- monoclinic TiNb₇N₈ (space group P2/m): PET-OMat-S (machine-learned potential) lowest optical-branch frequency at the BZ center (negative for an imaginary mode) -187.2 1/cm
- PtSi (space group P63mc): r²SCAN+rVV10 heat of formation -0.4 eV per atom [experimental value: PtSi (Pnma): formation enthalpy -120 kJ/mol (298.15 K)]
- Nb2CN (space group P-3m1), P-3m1 order with 8% unlike pairs: PET-OMat-S (machine-learned potential) volume per atom 11 Å³ per atom
- orthorhombic Ba₂YNi₄O₈ (space group Cmmm): DFT-PBE calculated density 6.026 g cm⁻³, avg. NN distance rNN 2.037 Å, lattice constant a 3.767 Å, b 27.28 Å, lattice constant c 3.896 Å, mean bond length between the Ni site and its 4 nearest neighbours 1.911 Å
- trigonal CuNiSe₂ (space group P3m1), +2% biaxial strain in the (0001) plane, other dimensions held: PET-OMat-S (machine-learned potential) E_strain 8.454 meV per atom, mean in-plane normal stress in the tension-positive convention 3.442 GPa
- TaWS₄, ultrathin sheet: optB88-vdW electronic density of states near the Fermi level (within about 0.2 eV) 0.389 states/eV per atom
- cubic AuAl₅S₈ (space group F4̄3m): PBE+D4 lowest optical-branch frequency at the BZ center (negative for an imaginary mode) 68.22 1/cm
- monoclinic Li₅SbO₅ (space group C2/m), +3% uniaxial strain along [001]: DFT-PBEsol (remark: doubtful) mh* (harmonic average over directions) 2.073 mₑ
- trigonal ScInAlN₃ (space group P3m1): DFT (LDA) volume per atom 10 Å³ per atom
- tetragonal Ca₂Mn₂N (space group P4/mmm), -0.5% biaxial strain in the (001) plane: DFT-PBEsol electronic density of states near the Fermi level (within about 0.4 eV) 0.833 states/eV per atom
- orthorhombic ordered Zr₀.₂₅Ti₁.₇₅N (space group Amm2), -3% uniaxial strain along [001]: DFT-PBE electronic density of states near the Fermi level (within about 0.4 eV) 0.530 states/eV per atom, E_strain 13.60 meV per atom, uniaxial stress (+ tensile, − compressive) -11.53 GPa
- tetragonal SrBaHfTiO₆ (space group P4/mmm): MACE-MPA-0 (machine-learned potential) lowest optical-branch frequency at the BZ center (negative for an imaginary mode) -252.5 1/cm